Calculated properties

CHGNet 0.3.0 (machine-learned potential) gives RuBiO3 [No. 161] (remark: doubtful: it relaxed to a cell whose proportions differ from the given one's by over 8%) a mean atomic volume of 12.8 Å³/atom.

LDA predicts that MnP-type nickel monosilicide ((001) plane strained biaxially by -3%) (remark: doubtful) has an energy relative to the unstrained structure of 23.78 meV atom⁻¹.

PBE predicts that BaTiO3 [Amm2] (at 9 GPa) has a mean atomic volume of 12.6 Å³/atom. When BaTiO3 (Amm2) at ambient pressure is measured, the volume is 12.87 Å³/atom (diffraction).

r2SCAN predicts that Ti3NbO8 [No. 25] ((100) plane strained biaxially by +1.5%) has a mean atomic volume of 17.8 Å³/atom.

r2SCAN gives Mo3Ti2HfN6 [No. 156] an average DOS within approximately ±0.4 eV of the Fermi level of 0.386 states/eV per atom.

PET-OMat-S (machine-learned potential) gives Al4P2AsSb [No. 25] an elastic-constant Debye temperature TD of 399.6 K.

PBEsol gives Mg2TeS [No. 123] a Voigt–Reuss–Hill shear modulus of 41.15 GPa, a Hill-averaged Young's modulus of 100.5 GPa, a C11 of 115.0 GPa, a C12 of 36.40 GPa and a C13 of 27.48 GPa.

HSE06@PBE gives InGa3Al2N6 [Cm] (+0.75% biaxial strain in the (001) plane) a theoretical bandgap energy of 2.77 eV.

PET-OMAD-S (machine-learned potential) gives CuPt-ordered AlGaAs2 (+3.6% axial strain in the [0001] direction) an energy relative to the unstrained structure of 10.54 meV atom⁻¹ and a σ_uniaxial (tensile > 0) of 4.068 GPa.

PBE+U gives Li4SbFe3O8 [No. 12] a cell length a of 10.48 angstrom, a cell length b of 6.079 angstrom, a unit cell dimension c of 6.029 angstrom and a lattice parameter β (conventional cell) of 123.4 °.

GW (G0W0 from LDA) predicts that CuAu-ordered Ga2AsP ((001) plane strained biaxially by -3%) has a theoretical bandgap energy of 1.40 eV. In experiments on unstrained Ga2AsP (alloy, F-43m), the band gap is 2.0 eV (300 K).

PBEsol gives CrBaSb2 [No. 139] (at 3 GPa) a cell length a of 4.241 angstrom, a unit cell dimension c of 24.11 angstrom, a D_calc of 6.628 g cm⁻³, a ⟨dNN⟩ of 2.936 angstrom, a minimum first-shell distance around Ba of 3.411 angstrom and a largest Ba–ligand distance in the first coordination shell of 4.241 angstrom.

revPBE predicts that CuRh [No. 187] ((0001) plane strained biaxially by -2%) has an average Fermi velocity of 2.791 10⁵ m/s and a largest atomic spin magnetic moment of 0.004 Bohr magnetons.

WC gives heazlewoodite (trinickel disulphide) (-0.8% axial strain in the [11-20] direction) a mean atomic volume of 12.8 Å³/atom. As measured, unstrained Ni3S2 (R32) has a volume of 13.60 Å³/atom (diffraction).

LDA predicts that SnCdCa2F8 [No. 99] has a directional harmonic mean hole mass ⟨1/mh*⟩⁻¹ of 3.323 m₀.

LDA gives Al2Y3 [No. 136] (+1.2% axial strain in the [001] direction) a mean atomic volume of 24.3 Å³/atom.

r2SCAN gives TiZrSn2O6 [No. 225] an electron effective mass m* of 0.26 m₀.

LDA gives BiPbAu2Ca4 [No. 166] (remark: doubtful) an average DOS within approximately ±0.2 eV of the Fermi level of 0.345 states/eV per atom.

PBEsol gives Ag4ClI3 [Cm] (at 0.5 GPa) a cell length a of 16.33 angstrom, a cell length b of 4.501 angstrom, a unit cell dimension c of 7.640 angstrom, a D_calc of 5.651 g cm⁻³, a ⟨dNN⟩ of 2.675 angstrom and a mean distance d_avg of the 4 nearest atoms from the Ag site of 2.732 angstrom.

MACE-MPA-0 (machine-learned potential) predicts that Sn2ZnCuO6 [No. 146] has a lowest optical phonon frequency at Γ (imaginary shown as negative) of 108.4 cm⁻¹.

WC predicts that MoVN2 [No. 164] ((0001) plane strained biaxially by +1.5%) has an average DOS within approximately ±0.2 eV of the Fermi level of 0.484 states/eV per atom, an average Fermi velocity of 4.768 10⁵ m/s, an energy relative to the unstrained structure of 8.683 meV atom⁻¹ and a mean in-plane stress (negative in compression) of 10.20 GPa.

GFN1-xTB (tight binding) gives Pb3Se2Te [No. 164] (+1.5% biaxial strain in (0001), no Poisson relaxation) an energy relative to the unstrained structure of 7.677 meV atom⁻¹ and a mean in-plane stress (negative in compression) of 2.941 GPa.

RPBE+D3 gives Al2AsSb [No. 115] a bulk modulus of 60 GPa.

LDA predicts that GeCoSi [No. 216] has an average DOS within approximately ±0.2 eV of the Fermi level of 0.405 states/eV per atom and an average Fermi velocity of 6.788 10⁵ m/s.

HSEsol predicts that cesium hexafluorotitanate(IV) [No. 164] (in the unit cell of Tl2TiF6) has a theoretical direct gap Eg,dir of 6.962 eV.

r2SCAN+rVV10 predicts that SiGe [No. 8] ((001) plane strained biaxially by +3%) has an electron effective mass m* of 0.15 m₀.

PBEsol predicts that Mo3W [No. 166] has an average DOS within approximately ±0.2 eV of the Fermi level of 0.573 states/eV per atom, an average Fermi velocity of 7.631 10⁵ m/s, a Drude ħω_p (rms average over x, y and z) of 8.301 eV, an ab-plane unscreened plasma frequency of 8.283 eV, a Drude plasma frequency for light polarized along c of 8.337 eV and a ρ0λ averaged over transport directions of 6.554 10⁻¹⁶ Ω m².

PBE gives cadmium gallium oxide [No. 82] (at 4 GPa) an electron effective mass m* of 0.26 m₀.

HSE06@PBE predicts that willemite-II Si3N4 [I-43d] (at 20 GPa) has a theoretical direct gap Eg,dir of 5.914 eV. In the lab, Si3N4 (c (cubic), Fd-3m) at ambient pressure shows a band gap of 4.8 eV.

GFN1-xTB (tight binding) gives AlGaInP3 [No. 156] (remark: without LO-TO splitting) a highest Γ-point phonon frequency of 379 cm⁻¹.

GLLB-SC predicts that Sc2Te2ClI [P3m1] has a directional harmonic mean hole mass ⟨1/mh*⟩⁻¹ of 0.646 m₀.

PET-MAD-S 1.6 (machine-learned potential) gives Ti3AlB2 [P63/mmc] (remark: without LO-TO splitting) a highest Γ-point phonon frequency of 597 cm⁻¹.